- MgSiO3 (Cm, no. 8): SevenNet-0 (machine-learned potential) (remark: doubtful: it relaxed to a cell whose proportions differ from the given one's by over 8%) mean atomic volume 10.6 Å³/atom; vs experiment: MgSiO3 (Pbca): volume = 10.41 Å³/atom (diffraction)
- NiAl (P-6m2): PET-OMat-S (machine-learned potential) mean atomic volume 12.5 Å³/atom; vs experiment: NiAl (Pm-3m): volume = 11.96 Å³/atom (diffraction)
- TiRu3O8 (Immm, no. 71): PBE mean atomic volume 10.7 Å³/atom
- Hg3S2Se (P3m1, no. 156), at 3 GPa: Stillinger-Weber (force field) mean atomic volume 24.9 Å³/atom
- Sn2SSe (R-3m), R-3m order with 25% unlike pairs: PBE mean atomic volume 26.7 Å³/atom
- Hf2SnSiO8 (I-4m2, no. 119): LDA mean atomic volume 11.6 Å³/atom
- CuSnO2 (P4mm, no. 99): rev-vdW-DF2 mean atomic volume 16.1 Å³/atom
- Sc4InGaN6 (Pm): PBEsol mean atomic volume 11.1 Å³/atom
- GeTi3O8 (P3): RPBE mean atomic volume 22.5 Å³/atom
- tetragonal LaVO4 (I41/amd), +3% biaxial strain in the (100) plane: PBEsol mean atomic volume 15.6 Å³/atom; vs experiment: unstrained LaVO4 (P21/c): volume = 13.91 Å³/atom (diffraction)
- Cd6ZnS7 (Cm, no. 8): Stillinger-Weber (force field) mean atomic volume 24.1 Å³/atom
- rhombohedral Bi: PBE+rVV10L mean atomic volume 35.6 Å³/atom; vs experiment: volume = 35.39 Å³/atom (diffraction)
- BiSb3Se3Te3 (R3m, no. 160): SevenNet-0+D3(BJ) (machine-learned potential) mean atomic volume 29.3 Å³/atom
- high-temperature V3O5, -3% biaxial strain in the (001) plane: PBEsol mean atomic volume 9.6 Å³/atom; vs experiment: unstrained V3O5 (C2/c): volume = 10.17 Å³/atom (diffraction)
- NbW3S8 (P-6m2), +2% uniaxial strain along [0001]: GFN1-xTB (tight binding) mean atomic volume 17.2 Å³/atom
- Ca2ZnN2 (I4/mmm, no. 139), +1.2% uniaxial strain along [110]: PBE mean atomic volume 16.4 Å³/atom; vs experiment: unstrained Ca2ZnN2 (I4/mmm): volume = 16.26 Å³/atom (diffraction)
- Fe3C2 (Pnma): MACE-MPA-0 (machine-learned potential) mean atomic volume 8.0 Å³/atom
- zinc-blende AlAs (F-43m, no. 216), -1% biaxial strain in the (111) plane: WC mean atomic volume 22.9 Å³/atom; vs experiment: unstrained AlAs (F-43m): volume = 22.67 Å³/atom (diffraction)
- NiInSn (F-43m, no. 216): PBEsol mean atomic volume 19.3 Å³/atom
- Nb3Mo3AgAl (Pmm2, no. 25): r2SCAN mean atomic volume 16.5 Å³/atom
- ZrPtPd2Si4 (Pm, no. 6), at 8 GPa: PBEsol mean atomic volume 14.5 Å³/atom
- Ga5AlN6 (P31m, no. 157), +2% uniaxial strain along [11-20]: PET-OMat-S (machine-learned potential) mean atomic volume 11.7 Å³/atom
- Ga4Al2Sb2PN3 (Pm, no. 6), +0.8% uniaxial strain along [001]: PBEsol mean atomic volume 18.2 Å³/atom
- Fe3Se4 (C2/m), -1.6% biaxial strain in the (010) plane: PBEsol mean atomic volume 15.1 Å³/atom; vs experiment: unstrained Fe3Se4 (C2/m): volume = 17.70 Å³/atom (diffraction)